Simulation summary

Compound, Symmetry, Case, Theory, Result, experiment
MnBa2B2O6, "C2/m, No. 12", ferromagnetic (010) planes stacked antiferromagnetically, LDA+U, largest spin moment on one atom 4.607 μB, -
CrNaCs2F6, "Fm-3m, No. 225", -, LDA+U, volume 15.0 Å³ per atom, CrNaCs2F6 (R-3m): volume = 16.88 Å³/atom (diffraction)